trigonal Ti3SO5 (P31m) by RPA@r²SCAN → formation energy from the elements -2.74 eV per atom
rhombohedral GaAl3P2Bi2 (R3m), -1.5% biaxial strain in the (0001) plane by MACE-MPA-0 (machine-learned potential) → mean atomic volume 25.9 Å³ per atom
Mg3HgS4 (P-43m) by MACE-MPA-0 (machine-learned potential) → mean atomic volume 24.1 Å³ per atom
rhombohedral TaTiCN (R3m) by PBEsol → ρ0λ within the basal plane 7.006 10⁻¹⁶ Ω m², ρ0 × λ (∥ c) 12.49 10⁻¹⁶ Ω m²
trigonal ZnHgSeTe (P3m1), +1.5% biaxial strain in the (001) plane by PBEsol → energy relative to the unstrained structure 3.354 meV/atom, mean biaxial stress (tension positive) 1.245 GPa
orthorhombic intermetallic Ag8CuNi (Cmmm), +3% biaxial strain in the (001) plane by HSE06 → mean biaxial stress (tension positive) 2.243 GPa
monoclinic CaSe2 (calcium selenide) (C2/c) by HSE06 → mean atomic volume 26.1 Å³ per atom
Ga2AlAs2Sb5 (R3m) by r²SCAN+rVV10 → DOS within ~0.2 eV of EF 0.131 states/eV per atom
CsCl-type CoZr by HSE06 (remark: not the ground state; without LO-TO splitting) → maximum zone-center phonon frequency (no LO-TO splitting) 197 1/cm
Sc8Zr2ZnHg (I4/mmm), +2% uniaxial strain along [110], other dimensions held by HSE12s → DOS within ~0.4 eV of EF 1.036 states/eV per atom, energy relative to the unstrained structure 3.706 meV/atom, uniaxial tensile stress (negative in compression) 2.454 GPa
hexagonal W5MoN6 (tungsten molybdenum nitride) (P-6m2) by MACE-MPA-0 (machine-learned potential) (remark: without LO-TO splitting) → maximum zone-center phonon frequency (no LO-TO splitting) 582 1/cm
cubic MnFe2Si (manganese iron silicide) (Fm-3m), +3.6% shear strain between [110] and [001] by HSE06 → calculated band gap Eg 0.00 eV
hexagonal dinickel germanide (P63/mmc), +1% biaxial strain in the (11-20) plane by LDA → DOS within ~0.2 eV of EF 0.618 states/eV per atom, energy relative to the unstrained structure 2.130 meV/atom, mean biaxial stress (tension positive) 2.642 GPa
rhombohedral ordered Ge0.4Sn0.6 (R3m) by LC-ωPBE → mean atomic volume 27.9 Å³ per atom
Na2InNbO4 (I-42m) by HSE06 (remark: doubtful: it relaxed to a cell whose proportions differ from the given one's by over 8%) → calculated direct band gap 3.797 eV, harmonic average of the effective mass of holes over crystal directions 1.891 m₀
cubic ZrCoAs (zirconium cobalt arsenide) (F-43m), -1.2% biaxial strain in the (001) plane by PBEsol → energy relative to the unstrained structure 5.006 meV/atom, mean biaxial stress (tension positive) -4.181 GPa
NiAs-type titanium monosulfide by r2SCAN → crystallographic density Dx 4.476 g/cm3, avg. NN distance rNN 2.476 Å, length of lattice vector a 3.267 Å, c 6.416 Å, Ti-site bond length averaged over the 6 nearest neighbours 2.476 Å [experiment: density = 4.46 g/cm³ (hexagonal, theoretical density), a = 3.3 Å (hP4)]
cubic ordered InSb0.25P0.75 (Pm-3m) by GFN1-xTB (tight binding) (remark: without LO-TO splitting) → maximum zone-center phonon frequency (no LO-TO splitting) 292 1/cm
monoclinic BaSrSc2S6 (barium strontium scandium sulfide) (Cm) by PBEsol (remark: without LO-TO splitting) → maximum zone-center phonon frequency (no LO-TO splitting) 425 1/cm
rhombohedral hafnium diselenide (R-3m), on the lattice of TiSe2 by r2SCAN → DOS within ~0.2 eV of EF 0.107 states/eV per atom
zinc-blende CdTe (F-43m), +1.5% shear strain between [110] and [001] by sX-LDA → calculated band gap Eg 1.14 eV [experiment: unstrained CdTe (sphalerite, F-43m): band gap = 1.5 eV (at Γ)]
trigonal magnesium telluride (P-3m1) by DD-RSH-CAM → calculated direct band gap 3.052 eV [experiment: MgTe (F-43m): band gap = 3.5 eV (quoted in the Experimental column of Table 1)]
trigonal Sr2CaO3 (strontium calcium oxide) (P-3m1), +1% biaxial strain in the (0001) plane by PET-OMat-S (machine-learned potential) → mean atomic volume 16.7 Å³ per atom
orthorhombic intermetallic V2Al (Cmcm), at 9 GPa by r2SCAN → DOS within ~0.2 eV of EF 0.790 states/eV per atom
rhombohedral CoSnF6 (cobalt tin fluoride) (R-3) by PBEsol → c 13.77 Å, crystallographic density Dx 4.452 g/cm3, avg. NN distance rNN 1.992 Å, average bond length from F to its 2 closest atoms 2.001 Å [experiment: c = 13.93 Å (powder, uncertain last digit)]
rhombohedral KBa2TlI6 (potassium barium thallium iodide) (R3) by PBEsol → formation energy from the elements -1.64 eV per atom
tetragonal BaZnSi2N4 (I-4) by rMGGAC → harmonic average of the effective mass of holes over crystal directions 1.452 m₀
orthorhombic intermetallic RuGa2 (Fddd), at 3 GPa by HSE06 → calculated band gap Eg 0.58 eV [experiment: RuGa2 (Fddd) at ambient pressure: band gap = 0.42 eV]
Cu5Au (C2/m), on the lattice of Cu5In by PET-MAD-S 1.6 (machine-learned potential) (remark: without LO-TO splitting) → maximum zone-center phonon frequency (no LO-TO splitting) 211 1/cm
cubic LiYRhAs (lithium yttrium rhodium arsenide) (F-43m) by PET-MAD-S 1.6 (machine-learned potential) → vL (polycrystal) 4.341 km/s, transverse acoustic velocity vT in polycrystalline form 1.720 km/s, θD from the mean sound velocity 227.8 K
B2 MnPd (Pm-3m), +2% biaxial strain in the (110) plane by r2SCAN (remark: not the ground state) → crystallographic density Dx 8.743 g/cm3, avg. NN distance rNN 2.674 Å, shortest bond length from Pd to its first coordination sphere 2.674 Å, distance from Pd to its farthest first-shell neighbor 2.748 Å, εzz (z normal to the (110) plane) -2.136 %
hexagonal Sc3Zn4Si2 (scandium zinc silicide) (P-62m) by vdW-DF-cx → DOS within ~0.2 eV of EF 0.361 states/eV per atom